DFT results

With GGA-PBEsol, we obtain for Ca2Ni6SnC (R-3m, no. 166) (biaxially strained by +1.2% in the (0001) plane) an average volume per atom of 14.9 A^3/atom.
With GGA-PBEsol, we obtain for Gd2Ag2In (P4/mbm, no. 127) (constrained to the Gd2Ni2In lattice) a DOS within ~0.2 eV of EF of 0.675 states/eV per atom, a spin polarization P close to the Fermi level of -10.52 % and a largest on-site spin moment of 6.996 Bohr magnetons.
With GGA-PBEsol, we obtain for TlPbIBr2 (Cmc2_1, no. 36) an electron band mass of 0.37 mₑ.
With GGA-PBEsol, we obtain for ZnSiPSb (Cc, no. 9) a theoretical band gap of 0.76 eV.
With HSE06+D3(BJ), we obtain for Br (C2/m, no. 12) (pressure: 2 GPa) an average volume per atom of 29.1 A^3/atom. As measured, Br (Cmce) at ambient pressure has a volume of 32.25 Å³/atom (80 K, diffraction).
With r²SCAN+D3(BJ), we obtain for Nb2ZrSe4Te2 (P-3m1) an average volume per atom of 24.8 A^3/atom.
Calculations on FeO (I4/mmm, no. 139) (constrained to the FeN lattice) with LDA yield a theoretical band gap of 0.00 eV.
With GGA-PBEsol, we obtain for Ru5NiSi6 (C2/m, no. 12) (under uniaxial strain of -1% in the [010] direction) a DOS within ~0.4 eV of EF of 0.434 states/eV per atom, an elastic strain energy of 0.882 meV atom⁻¹ and a longitudinal stress in uniaxial tension (+) or compression (−) of -2.123 GPa.
With QSGW, we obtain for AgNCO (R3m, no. 160) a theoretical minimum direct band gap of 5.046 eV.
With r²SCAN, we obtain for ordered Sn0.5Ge0.5O2 (Cmmm, no. 65) (biaxially strained by +2.4% in the (100) plane, cell otherwise fixed) an electron band mass of 0.19 mₑ.
Calculations on Ta4AuC2As (P-6m2, no. 187) with PET-MAD-S 1.6 (machine-learned potential) yield an elastic stiffness coefficient c44 of 111.4 GPa, a ν (Hill average) of 0.304, a vL (polycrystal) of 4.731 km s⁻¹, a transverse sound velocity vt of the polycrystalline aggregate of 2.511 km s⁻¹ and a Debye temperature (elastic) of 342.7 K.
Calculations on Sr2SnF8 (C2/m, no. 12) with r²SCAN yield an average volume per atom of 15.8 A^3/atom.